First-principles data

phosphorus(III) iodide (PI$_3$) (P$\bar{3}$1m); DFT-r2SCAN; r2SCAN gap without the coupling: 1.88 eV
Rb$_2$ZrCl$_2$F$_4$ (C2/m); DFT-r2SCAN; r2SCAN gap without the coupling: 5.62 eV
CsCaInO$_3$ (Cmcm); DFT-r2SCAN; r2SCAN gap without the coupling: 2.75 eV
Ba$_3$BiAs (P2$_1$/c); DFT-r2SCAN; r2SCAN gap without the coupling: 0.82 eV
CaMg$_2$SbAs (P3m1); DFT-r2SCAN; r2SCAN gap without the coupling: 1.37 eV
K2PdF6 (P-3m1); DFT-r2SCAN; r2SCAN gap without the coupling: 2.61 eV
monoclinic zirconium(IV) oxide; DFT-r2SCAN; r2SCAN gap without the coupling: 4.16 eV [observed: band gap = 5.5 eV]
RbAs$_4$O$_6$At (P6/mmm); DFT-r2SCAN; r2SCAN gap without the coupling: 2.72 eV
ThVO$_4$Br (C2/m); DFT-r2SCAN; r2SCAN gap without the coupling: 2.09 eV
RbTl$_3$Br$_6$ (P2$_1$/c); DFT-r2SCAN; r2SCAN gap without the coupling: 1.76 eV
FrBrF2 (R-3m); DFT-r2SCAN; r2SCAN gap without the coupling: 3.68 eV
Rb$_2$Li$_2$CeS$_4$ (C2/m); DFT-r2SCAN; r2SCAN gap without the coupling: 1.31 eV
silver vanadium trioxide (AgVO$_3$) (P2$_1$/m); DFT-r2SCAN; r2SCAN gap without the coupling: 1.77 eV
C12H19N3O4 (Pc); DFT-r2SCAN; r2SCAN gap without the coupling: 2.14 eV
C$_{10}$H$_{14}$N$_2$O$_4$Se (P2$_1$); DFT-r2SCAN; r2SCAN gap without the coupling: 3.14 eV
SrGe$_3$Cl$_8$ (Cm); DFT-r2SCAN; r2SCAN gap without the coupling: 2.71 eV
La$_4$As$_2$S$_9$ (Pbcn); DFT-r2SCAN; r2SCAN gap without the coupling: 2.29 eV
RaSrPo2 (R-3m); DFT-r2SCAN; r2SCAN gap without the coupling: 1.94 eV
Pb3O2(TeO3) (Cmc21); DFT-r2SCAN; r2SCAN gap without the coupling: 2.74 eV
Li$_5$Hf$_2$F$_{13}$ (C2/m); DFT-r2SCAN; r2SCAN gap without the coupling: 7.72 eV
La3Y13O24 (P1); DFT-r2SCAN; r2SCAN gap without the coupling: 4.32 eV
MgHfCl$_6$ (P$\bar{3}$1c); DFT-r2SCAN; r2SCAN gap without the coupling: 4.53 eV
RbAuF$_2$ (P6$_3$/mmc); DFT-r2SCAN; r2SCAN gap without the coupling: 3.57 eV
BaMgH$_4$ (Cmcm); DFT-r2SCAN; r2SCAN gap without the coupling: 2.82 eV